alpha-Dy2S3: theory against experiment

Density. Calculations give 6.52 g/cm³ with r²SCAN, 6.47 g/cm³ with PBE, 6.86 g/cm³ with HSE06+D3 and 6.58 g/cm³ with r2SCAN+rVV10. Measurements give 6.55 g/cm³ (orthorhombic) and 6.5 g/cm³ (type A).

Band gap. Calculations give 0.91 eV with r2SCAN+U, with Dy³⁺ and U = 5 eV, on the r2SCAN structure. Measurements give 1.77 eV (orthorhombic).

Debye temperature. Calculations give 302 K with r²SCAN. In the lab it is 370 K (α).

Volume. Calculations give 21.36 Å³/atom with PBE0, 21.01 Å³/atom with vdW-DF3-opt2, 21.62 Å³/atom with PBE, 20.63 Å³/atom with PBEsol, 23.18 Å³/atom with vdW-DF2, 21.81 Å³/atom with BEEF-vdW, 21.47 Å³/atom with optB88-vdW, 21.12 Å³/atom with MS2, 21.24 Å³/atom with revTPSS, 20.07 Å³/atom with LDA, 21.35 Å³/atom with HSE06, 21.45 Å³/atom with r²SCAN, 21.13 Å³/atom with rev-vdW-DF2 and 21.18 Å³/atom with r2SCAN+rVV10. In the lab it is 21.40 Å³/atom (diffraction) and 21.38 Å³/atom (diffraction).